At the PBEsol level, hexagonal WC (tungsten monocarbide) (space group P63mc, hexagonal) shows a volume of 12.4 Å³ per atom. Experimentally, WC (P-6m2) has a volume of 10.32 Å³/atom (diffraction).
At the LDA level, tetragonal Se3 Te1 (space group P4/mmm, tetragonal) (uniaxially strained by -0.8% along [001]) shows a volume of 23.4 Å³ per atom.
According to PET-MAD-S 1.6 (machine-learned potential), tetragonal Au1 Sn2 (space group I4/mmm, tetragonal) has a volume of 23.5 Å³ per atom. Measurements on Au1 Sn2 (Pbca) find a volume of 23.88 Å³/atom (diffraction).
According to PBEsol, tetragonal Ga1 N4 Sr2 Ta1 (space group P4mm, tetragonal) has a volume of 14.9 Å³ per atom.
At the MACE-MPA-0 (machine-learned potential) level, tetragonal Hg4 Mg1 Se1 Te4 (space group I-4, tetragonal) shows a volume of 35.3 Å³ per atom.
At the PET-MAD-S 1.6 (machine-learned potential) level, monoclinic Al8 Ga1 In1 P10 (space group Cm, monoclinic) shows a volume of 21.0 Å³ per atom.
At the SevenNet-0 (machine-learned potential) level, Pr2O3 (space group P-3m1) shows a volume of 16.1 Å³ per atom. Experiment gives Pr2O3 (P321) a volume of 15.40 Å³/atom (diffraction).
According to MACE-MPA-0 (machine-learned potential), orthorhombic As1 Ga2 Sb1 (space group Pmm2, orthorhombic) has a volume of 26.7 Å³ per atom.
According to PBEsol, HfGeSi2O8 (space group P2/m) has a volume of 9.4 Å³ per atom.
According to PBEsol, monoclinic In3 N6 Sc2 Y1 (space group C2/m, monoclinic) (+1% equibiaxial strain in (010)) has a volume of 12.5 Å³ per atom.
According to PBE, tetragonal SrN2 (strontium pernitride) (space group I4/mmm, tetragonal) has a volume of 15.6 Å³ per atom.
According to SevenNet-l3i5 (machine-learned potential), tetragonal Ga2 S2 Te1 (space group I41md, tetragonal) (+3.6% equibiaxial strain in (001)) has a volume of 28.5 Å³ per atom.
According to MACE-MPA-0 (machine-learned potential), cubic Ga4 N3 P1 (space group P-43m, cubic) has a volume of 13.8 Å³ per atom.
At the PBE level, PdTe2 (space group Pa-3) (at 3 GPa) shows a volume of 24.6 Å³ per atom. In experiments on PdTe2 (P-3m1) at ambient pressure, the volume is 23.90 Å³/atom (113 K, diffraction).
At the PBE+D2 level, B2 NiAl (space group Pm-3m) shows a volume of 11.7 Å³ per atom. When it is measured, the volume is 11.96 Å³/atom (diffraction).
At the PBEsol level, cubic Ge1 Ti1 (space group F-43m, cubic) shows a volume of 23.9 Å³ per atom.
At the GFN1-xTB (tight binding) level, rhombohedral Al1 Ga1 In2 P4 (space group R3m, rhombohedral) shows a volume of 23.9 Å³ per atom.
At the PBE level, tetragonal N1 Ta1 Ti1 (space group P4/nmm, tetragonal) shows a volume of 12.7 Å³ per atom.
At the LAK level, C16 Zr2Ni (space group I4/mcm) shows a volume of 19.3 Å³ per atom. When Zr2Ni (I4/mcm) is measured, the volume is 18.32 Å³/atom (diffraction).
At the PBE+D3(BJ) level, trigonal Mo2 S3 Te1 (space group P3m1, trigonal) shows a volume of 18.8 Å³ per atom.
At the LDA level, Ge3Si (space group Pmn21) (-0.75% uniaxial strain along [001]) shows a volume of 21.1 Å³ per atom.
According to LDA, hexagonal Br1 P1 Ru1 (space group P-6m2, hexagonal) (at 0.5 GPa) (remark: doubtful) has a volume of 17.8 Å³ per atom.
According to PBE, monoclinic FeTaO4 (iron orthotantalate) (space group P21/c, monoclinic) (uniaxially strained by +1.2% along [100]) has a volume of 11.4 Å³ per atom.
At the r²SCAN level, monoclinic O6 Si2 Sn1 (space group C2, monoclinic) shows a volume of 14.0 Å³ per atom.
At the GFN1-xTB (tight binding) level, 4H-carborundum (space group P63mc, hexagonal) (uniaxially strained by -2% along [11-20]) shows a volume of 11.2 Å³ per atom. Measurements on unstrained SiC (51-layer polytype, R3m) find a volume of 10.34 Å³/atom (diffraction).
According to MACE-MPA-0 (machine-learned potential), hafnium tin carbide MAX phase has a volume of 17.4 Å³ per atom.
According to PBEsol, KInP2S7 (space group C2) has a volume of 24.7 Å³ per atom. When KInP2S7 (C2) is measured, the volume is 24.74 Å³/atom (diffraction).
At the AM05 level, orthorhombic Co1 Nb1 Ru5 Ta1 (space group Pmm2, orthorhombic) shows a volume of 13.8 Å³ per atom.
At the PBE level, tetragonal Ga2 N1 P1 (space group P-4m2, tetragonal) (at 2 GPa) shows a volume of 15.7 Å³ per atom.
At the rigid-ion Morse (force field) level, anatase-type tin(IV) oxide (+2.4% equibiaxial strain in (001)) shows a volume of 13.6 Å³ per atom. When unstrained SnO2 (P42/mnm) is measured, the volume is 11.91 Å³/atom (diffraction).
At the PBEsol level, monoclinic Al1 Ga2 In1 O6 (space group Cm, monoclinic) (+0.8% equibiaxial strain in (001)) shows a volume of 11.3 Å³ per atom.
At the PBEsol level, orthorhombic Al6 Ru3 Ti1 (space group Amm2, orthorhombic) (-1% equibiaxial strain in (010)) shows a volume of 13.8 Å³ per atom.